Simulation summary

Pb<sub>2</sub>ZrHfO<sub>6</sub> (space group Cm, monoclinic) | DFT (PBE) (remark: doubtful) | direction-averaged hole mass m<sub>h</sub> (harmonic mean): 0.936 m₀
rock-salt ScS (space group Fm-3m, cubic), (001) in-plane biaxial strain of +1% | WC | lowest zone-center optical phonon frequency (negative if imaginary): 303.6 1/cm
Nb<sub>3</sub>V<sub>3</sub>Sn<sub>2</sub> (space group R32, rhombohedral) | rSCAN | DOS within ~0.2 eV of E<sub>F</sub>: 1.236 states/eV per atom
Co<sub>2</sub>PdPtNi<sub>2</sub> (space group P3m1, trigonal) | PBE+rVV10L | magnetic moment per atom: 0.9 μB per atom
TaSn<sub>2</sub>S<sub>3</sub>Se<sub>3</sub> (space group P3m1, trigonal) | DFT-LDA | DOS within ~0.2 eV of E<sub>F</sub>: 0.250 states/eV per atom
IrPtSi<sub>2</sub> (space group Pmn2<sub>1</sub>, orthorhombic), lattice fixed to that of IrNiSi<sub>2</sub> | DFT (PBE) | theoretical band-gap energy: 0.0 eV
Ni<sub>3</sub>Cu<sub>5</sub> (space group Cm, monoclinic) | revPBE (remark: doubtful) | DOS within ~0.2 eV of E<sub>F</sub>: 0.758 states/eV per atom
Cr2OTeCl2 (space group Pmm2), on the lattice of Cr2OTeBr2 | rev-vdW-DF2 | magnetic moment per atom: 1.1 μB per atom
ordered Zn<sub>0.25</sub>Cd<sub>0.75</sub>Te (space group P-43m, cubic), -3.6% [110] uniaxial strain | MACE-MPA-0 (machine-learned potential) | V/N: 34 Å³/atom
MoTiN<sub>2</sub> (space group P4/mmm, tetragonal) | RPBE | formation energy per atom: -1.0 eV atom⁻¹
LiCuB<sub>2</sub>C<sub>2</sub> (space group P-3m1, trigonal) | HSEsol | theoretical direct gap E<sub>g</sub>,dir: 1.831 eV
Co (space group Fm-3m, cubic) | DFT (PBEsol) | elastic stiffness c12: 200.5 GPa | elastic stiffness c44: 169.1 GPa | max. atomic spin moment m<sub>s</sub>: 1.639 μB; vs measured: C12 160 GPa (298 K), C44 92 GPa (298 K); Co (cubic close-packed (fcc), nanocrystalline, Fm-3m): ordered moment 1.8 μB (film, 21.6 nm, for Co, 300 K, SQUID magnetometry)
LiPtCd<sub>2</sub> (space group Fm-3m, cubic), lattice fixed to that of LiPtIn<sub>2</sub> | DFT (PBEsol) | theoretical band-gap energy: 0.0 eV
Na<sub>4</sub>CaCS (space group P-6m2, hexagonal), [11-20]–[0001] shear strain: +3% | DFT (PBEsol) (remark: doubtful) | DOS within ~0.2 eV of E<sub>F</sub>: 0.126 states/eV per atom
Pb<sub>3</sub>GeSSe<sub>2</sub>Te, 2D sheet, -0.75% uniaxial strain along the shortest lattice vector | GLLB-SC | theoretical direct gap E<sub>g</sub>,dir: 1.955 eV
Y2ScAlN4 (space group R3m) | MACE-MPA-0 (machine-learned potential) | bulk elastic modulus: 185 GPa